{"formula": "trigonal CsThHf4Zr4N10", "sg": "P-3m1, #164", "xc": "r2SCAN", "net moment [μB per atom]": 0.00}
{"formula": "tetragonal AgBiI4", "sg": "P4122, #91", "xc": "r2SCAN+rVV10", "net moment [μB per atom]": 0.00}
{"formula": "Mg13Zn4O17", "sg": "I4/m", "xc": "HSE06", "net moment [μB per atom]": 0.00}
{"formula": "K3Sc3Te2Se4", "sg": "P-3m1", "xc": "r2SCAN+rVV10", "net moment [μB per atom]": 0.00}
{"formula": "Na2GaTeO4F3", "sg": "Imma", "xc": "r2SCAN", "net moment [μB per atom]": 0.00}
{"formula": "rhombohedral MnFe3Ge4", "sg": "R3, #146", "xc": "r2SCAN", "net moment [μB per atom]": 1.11}
{"formula": "tetragonal Ca5Mg4Ge4", "sg": "I4/m, #87", "xc": "r2SCAN", "net moment [μB per atom]": 0.00}
{"formula": "tetragonal Nb6AlBi", "sg": "P4/mmm, #123", "xc": "r2SCAN", "net moment [μB per atom]": 0.00}
{"formula": "triclinic Cd14GeTe16", "sg": "P1, #1", "xc": "r2SCAN+rVV10", "net moment [μB per atom]": 0.00}
{"formula": "monoclinic GaTe", "sg": "C2/m", "xc": "r2SCAN+rVV10", "net moment [μB per atom]": 0.00}
{"formula": "rhombohedral Li3Au2Ge2", "sg": "R-3m, #166", "xc": "r2SCAN", "net moment [μB per atom]": 0.00}
{"formula": "cubic Fe2NiSi", "sg": "F-43m, #216", "xc": "r2SCAN", "net moment [μB per atom]": 1.36, "experimental value": "saturation moment per atom = 1.025 μB (inverse Heusler, Hg2CuTi type, SQUID magnetometry)"}
{"formula": "orthorhombic CrB", "xc": "r2SCAN", "net moment [μB per atom]": 0.00}
{"formula": "monoclinic AuAlF8", "sg": "P21, #4", "xc": "r2SCAN+rVV10", "net moment [μB per atom]": 0.00}
{"formula": "ZnGa2SnAs4", "sg": "I-42m", "xc": "r2SCAN", "net moment [μB per atom]": 0.00}
{"formula": "orthorhombic V4InB4", "sg": "Pmmn, #59", "xc": "r2SCAN", "net moment [μB per atom]": 0.00}